At the DFT-r2SCAN level, neutral interstitial O (Oᵢ) in CoSrO₆At (No. 149) (27-atom supercell) (remark: doubtful) shows a computed widest gap in the density of states around EF of 0.754 eV. According to DFT-HSE06, SnSi₇Ge₈ (No. 38) has a computed widest gap in the density of states around EF of 1.040 eV and a computed HOMO-LUMO energy gap ΔEHL of 1.040 eV. At the DFT-HSE06 level, a Bi-for-S substitution (Bi_S) in Ag₂SO₃ (No. 14) (1 out of 8) (remark: doubtful: the cell isn't fully relaxed) shows a computed widest gap in the density of states around EF of 2.188 eV, a computed HOMO-LUMO energy gap ΔEHL of 1.212 eV, a net magnetic moment of the simulation cell (spin only) of 1 μ_B and a largest atomic spin magnetic moment of 0.285 μ_B. As measured, undoped Ag2SO3 (P21/c) has an optical gap of 3.31 eV (powder, UV-vis diffuse reflectance). At the DFT-r2SCAN level, a neutral H interstitial defect (Hᵢ) in RuBaSbO₆ (No. 149) (27-atom supercell) shows a computed widest gap in the density of states around EF of 0.914 eV and a computed HOMO-LUMO energy gap ΔEHL of 0.245 eV. At the r²SCAN+D3(BJ) level, S substituting for P in CuAl3P2Se2 (P-4m2) (1 in 8) shows a computed widest gap in the density of states around EF of 0.938 eV and a computed HOMO-LUMO energy gap ΔEHL of 0.000 eV. According to DFT-r2SCAN, a W-for-Ge substitution (W_Ge) in kesterite-type ZnCu₂GeS₄ (1 out of 4) has a computed widest gap in the density of states around EF of 0.358 eV and a computed HOMO-LUMO energy gap ΔEHL of 0.358 eV. When undoped ZnCu2GeS4 (kesterite, I-4) is measured, the band gap is 1.85 eV (direct). According to BEEF-vdW, chalcopyrite AlCuSe₂ has a computed widest gap in the density of states around EF of 1.189 eV and a computed HOMO-LUMO energy gap ΔEHL of 1.189 eV. Experimentally, it has a band gap of 2.67 eV (chalcopyrite). According to DFT-HSE06, I substituting for Te in Li2MgGeTe4 (I-4) (1 in 16) has a computed widest gap in the density of states around EF of 0.662 eV, a computed HOMO-LUMO energy gap ΔEHL of 0.652 eV, a net magnetic moment of the simulation cell (spin only) of 1 μ_B and a largest atomic spin magnetic moment of 0.238 μ_B. According to DFT-PBEsol, a neutral O vacancy in SrGa2O4 (I-42d) (28-atom cell) has a computed widest gap in the density of states around EF of 2.185 eV and a computed HOMO-LUMO energy gap ΔEHL of 2.185 eV. When undoped SrGa2O4 (phase not stated) is measured, the optical gap is 4.7 eV (optical absorption). According to DSH, Au substituting for Zr in reidite (ZrSiO4) (I41/a) (1 in 8) has a computed widest gap in the density of states around EF of 3.294 eV, a computed HOMO-LUMO energy gap ΔEHL of 2.458 eV, a net magnetic moment of the simulation cell (spin only) of 1 μ_B and a largest atomic spin magnetic moment of 0.419 μ_B. In the lab, undoped ZrSiO4 (I41/amd) shows a band gap of 7.1 eV (estimate from synchrotron-excited luminescence spectra). At the BEEF-vdW level, a neutral Mg-on-Zn antisite in MgCdZn2O4 (I-42m) (32-atom cell) shows a computed widest gap in the density of states around EF of 1.131 eV and a computed HOMO-LUMO energy gap ΔEHL of 1.131 eV. According to DFT-r2SCAN, a neutral vacant Cl site (Va_Cl) in BiCdKCl₆ (No. 149) (27-atom supercell) has a computed widest gap in the density of states around EF of 2.140 eV and a computed HOMO-LUMO energy gap ΔEHL of 1.378 eV. At the DFT-HSE06 level, Sc₂YN₃ (No. 63) shows a computed widest gap in the density of states around EF of 1.538 eV and a computed HOMO-LUMO energy gap ΔEHL of 1.538 eV. At the DFT-HSE06 level, Au₂NaKSe₂ (No. 38) shows a computed widest gap in the density of states around EF of 2.517 eV and a computed HOMO-LUMO energy gap ΔEHL of 2.517 eV. At the vdW-DF3-opt1 level, a Nb-for-Ir substitution (Nb_Ir) in CoSb2-type IrN₂ (doped with 4.17% niobium) shows a computed widest gap in the density of states around EF of 0.262 eV and a computed HOMO-LUMO energy gap ΔEHL of 0.262 eV. At the optB88-vdW level, MgSiO₃ perovskite shows a computed widest gap in the density of states around EF of 5.708 eV and a computed HOMO-LUMO energy gap ΔEHL of 5.708 eV. As measured, MgSiO3 (enstatite, Pbca) has a band gap of 8.8 eV (300 K, normal-incidence specular reflectance).